DFT results

formula & space group & system & functional & result & experimental value \\
\hline
tetragonal LiLa(CN$_{2}$)$_{2}$ & I4/mcm & - & DFT (r2SCAN) & formation energy per atom -0.85 eV atom⁻¹ & - \\
RbBiO3 & Pmmm & - & r2SCAN+rVV10 & volume per atom 15.9 Å^3/atom & - \\
BaAl2Sb2O7 & R32 & - & DFT (r2SCAN) & incompressibility 61 GPa & - \\
NaLuAu2Cl6 & P-1 & - & DFT (r2SCAN) & volume per atom 27.2 Å^3/atom & - \\
Heusler YPd$_{2}$Sn & - & (331) facet & DFT (r2SCAN) & specific surface energy 1.21 J/m² & - \\
tetragonal TlFeF$_{4}$ & P4/mbm & - & r2SCAN with spin-orbit coupling in second variation & orbital contribution μ$_{L}$ to the moment of the most magnetic atom in r²SCAN 0.009 μB & - \\
cotunnite hafnium(IV) oxide & Pnma & - & DFT (r2SCAN) & volume per atom 9.8 Å^3/atom & HfO2 (P21/c): volume 11.53 Å³/atom (diffraction) \\
Hg2Cl & I4/mmm & - & r2SCAN+rVV10 & calculated density 9.08 g cm⁻³; cohesive energy E$_{c}$ 1.39 eV atom⁻¹; electronic density of states at the Fermi level N(E$_{F}$) 0.03 per eV per atom & - \\